DFT results

Compound; Symmetry; Case; Functional; Remark; Result; measured
NbTiHfGe; P4mm; on the lattice of HfTiNbSn; r2SCAN+SOC; -; "density of states within about 0.2 eV of the Fermi energy 0.769 states/eV per atom; Fermi-surface average of vF 3.204 10⁵ m/s"; -
Al₃AgZr₄; I4/mmm; -; HSE06; -; density of states within about 0.2 eV of the Fermi energy 0.626 states/eV per atom; -
beta-BaZn2As2; I4/mmm; -; rSCAN; -; density of states within about 0.2 eV of the Fermi energy 0.015 states/eV per atom; -
D03 Fe₃Ge; -; -; PBEsol+SOC; -; "density of states within about 0.2 eV of the Fermi energy 0.873 states/eV per atom; maximum local spin moment 2.539 μ_B; largest absolute orbital contribution to an atom's magnetic moment 0.050 μ_B"; Fe3Ge (Pm-3m): ordered moment = 2.2 μB (for Fe, magnetization and Mossbauer spectroscopy)
Heusler Co₂FeGe; -; -0.8% uniaxial strain along [111]; LDA; -; "density of states within about 0.2 eV of the Fermi energy 1.397 states/eV per atom; Fermi-surface average of vF 1.873 10⁵ m/s; spin polarisation near the Fermi level -70.49 %; maximum local spin moment 2.654 μ_B"; -
Zn₄AuPtLa₂; Amm2; -; PBEsol; -; "density of states within about 0.2 eV of the Fermi energy 0.572 states/eV per atom; arithmetic mean of the Voigt and Reuss shear moduli 30.32 GPa; aggregate Young's modulus Y (VRH) 81.74 GPa; VRH Poisson's ratio 0.348; longitudinal sound speed in the polycrystalline material 3.621 km/s; aggregate shear-wave velocity VS 1.749 km/s"; -
Al₂SiO; I4̄2d; -; PBEsol; -; density of states within about 0.2 eV of the Fermi energy 0.082 states/eV per atom; -
VWS₂Se₂; P3m1; -; PBEsol+SOC; -; "density of states within about 0.2 eV of the Fermi energy 0.323 states/eV per atom; maximum local spin moment 0.716 μ_B; largest absolute orbital contribution to an atom's magnetic moment 0.001 μ_B"; -
Hf4NiGa; I422; -; HSE06; doubtful: the average over energy may be far from the value at the Fermi level itself, and can even change the other way; density of states within about 0.2 eV of the Fermi energy 0.735 states/eV per atom; -
Mo₂N; P3̄1m; on the lattice of V2N; PBEsol; -; density of states within about 0.2 eV of the Fermi energy 0.564 states/eV per atom; -
CuCa₂O₃; Immm; +1% biaxial strain in the (100) plane; PBEsol; -; "density of states within about 0.2 eV of the Fermi energy 0.118 states/eV per atom; strain energy per atom 2.773 meV atom⁻¹; mean in-plane stress σ∥ (positive = tensile) 3.579 GPa"; -
PdPtSe₄; C2/m; -1.5% biaxial strain in the (100) plane; r2SCAN+D3(BJ); -; "density of states within about 0.2 eV of the Fermi energy 0.294 states/eV per atom; strain energy per atom 4.757 meV atom⁻¹; mean in-plane stress σ∥ (positive = tensile) -2.534 GPa"; -
Ga₂RhIn₃; Immm; -; HSE06; -; density of states within about 0.2 eV of the Fermi energy 0.309 states/eV per atom; -
Cu₂MgSr; R3m; -; PBEsol; -; "density of states within about 0.2 eV of the Fermi energy 0.482 states/eV per atom; Fermi-surface average of vF 5.960 10⁵ m/s; arithmetic mean of the Voigt and Reuss shear moduli 18.20 GPa; aggregate Young's modulus Y (VRH) 47.32 GPa; elastic constant C11 86.32 GPa; elastic constant C12 38.88 GPa"; -
CoNiO₂; R3̄m; -; r²SCAN; -; "density of states within about 0.2 eV of the Fermi energy 0.202 states/eV per atom; Fermi-surface average of vF 4.104 10⁵ m/s"; -
Au₂NbTaLa; I4̄m2; -; M11-L; -; density of states within about 0.2 eV of the Fermi energy 1.183 states/eV per atom; -
ScLaSbTe; R3m; -; HSE06; -; "density of states within about 0.2 eV of the Fermi energy 0.380 states/eV per atom; Fermi-surface average of vF 6.583 10⁵ m/s"; -
Ta3Ti3Ge2Si; P-62m; on the lattice of Zr3Ti3Ge2Si; r2SCAN+D3(BJ)+SOC; -; density of states within about 0.2 eV of the Fermi energy 0.857 states/eV per atom; -
PbNi₂Pt; I4̄m2; -; r2SCAN+rVV10; -; "density of states within about 0.2 eV of the Fermi energy 0.777 states/eV per atom; Fermi-surface average of vF 3.699 10⁵ m/s"; -
GaAu₂Mn; Fm3̄m; +1.2% uniaxial strain along [110]; r2SCAN+rVV10; -; "density of states within about 0.2 eV of the Fermi energy 0.358 states/eV per atom; Fermi-surface average of vF 9.328 10⁵ m/s; spin polarisation near the Fermi level -21.88 %; maximum local spin moment 4.208 μ_B"; -
AlAu₂; I4/mcm; -; HSE06; doubtful; density of states within about 0.2 eV of the Fermi energy 0.175 states/eV per atom; -
InLi₂CaS₄; I4̄2m; on the lattice of CaAg2InS4; r²SCAN; -; density of states within about 0.2 eV of the Fermi energy 0.931 states/eV per atom; -
AgCu4In; F-43m; -; LDA; -; density of states within about 0.2 eV of the Fermi energy 0.373 states/eV per atom; -
NbTaHfC₃; P3m1; -; EV93; -; density of states within about 0.2 eV of the Fermi energy 0.279 states/eV per atom; -